Calculations on ZnAg$_2$Si$_2$ (C2/m, No. 12) with DFT (PBEsol) (remark: without LO-TO splitting) yield a highest optical phonon frequency at Γ of 437 cm^-1.
Calculations on W$_4$Ta$_2$C$_3$N$_3$ (P3m1, No. 156) with DFT (PBEsol) (remark: without LO-TO splitting) yield a highest optical phonon frequency at Γ of 741 cm^-1.
Calculations on AgRbF$_6$ (R$\bar{3}$, No. 148) with PET-MAD-S 1.6+D3(BJ) (machine-learned potential) (remark: without LO-TO splitting) yield a highest optical phonon frequency at Γ of 609 cm^-1.
With optB88-vdW, we obtain for InSc$_2$YN$_4$ (Pmmm, No. 47) (remark: without LO-TO splitting) a highest optical phonon frequency at Γ of 594 cm^-1.
Calculations on Al$_8$Ni$_2$Rh$_4$IrAg (Imm2, No. 44) with PET-OMat-S (machine-learned potential) (remark: without LO-TO splitting) yield a highest optical phonon frequency at Γ of 383 cm^-1.
Calculations on InCuMgTe$_3$ (Cm, No. 8) with PET-OMat-S+D3(BJ) (machine-learned potential) (remark: without LO-TO splitting) yield a highest optical phonon frequency at Γ of 267 cm^-1.
With MACE-MPA-0 (machine-learned potential), we obtain for AlCu$_3$Pt$_4$ (I4/mmm, No. 139) (remark: without LO-TO splitting) a highest optical phonon frequency at Γ of 278 cm^-1.
With PET-OMat-S (machine-learned potential), we obtain for TiMnSc$_2$O$_6$ (R3, No. 146) (remark: without LO-TO splitting) a highest optical phonon frequency at Γ of 645 cm^-1.
With SevenNet-l3i5 (machine-learned potential), we obtain for AlGdH$_6$ (R$\bar{3}$m, No. 166) (remark: without LO-TO splitting) a highest optical phonon frequency at Γ of 1672 cm^-1.
With DFT (r2SCAN), we obtain for BeHg3S2Te2 (R3m) (remark: without LO-TO splitting) a highest optical phonon frequency at Γ of 582 cm^-1.
With DFT (PBEsol), we obtain for MgSr$_2$Te$_3$ (P$\bar{3}$m1, No. 164) (remark: without LO-TO splitting) a highest optical phonon frequency at Γ of 219 cm^-1.
In the lab, UMgBa2O6 (Fm-3m) shows a highest zone-centre phonon of 753 cm⁻¹ (powder, Raman). Calculations on double perovskite UMgBa$_2$O$_6$ with DFT (r2SCAN) (remark: without LO-TO splitting) yield a highest optical phonon frequency at Γ of 751 cm^-1.
With DFT (r2SCAN), we obtain for B2 YAu (remark: without LO-TO splitting) a highest optical phonon frequency at Γ of 101 cm^-1.
Calculations on MgSb4O8 (P-1) with MACE-MPA-0 (machine-learned potential) (remark: without LO-TO splitting) yield a highest optical phonon frequency at Γ of 627 cm^-1.
Calculations on Al$_3$NiTi (P3m1, No. 156) with SevenNet-l3i5 (machine-learned potential) (remark: without LO-TO splitting) yield a highest optical phonon frequency at Γ of 397 cm^-1.
With PET-OMat-S (machine-learned potential), we obtain for PtNiAg2Al6 (Amm2) (remark: without LO-TO splitting) a highest optical phonon frequency at Γ of 360 cm^-1.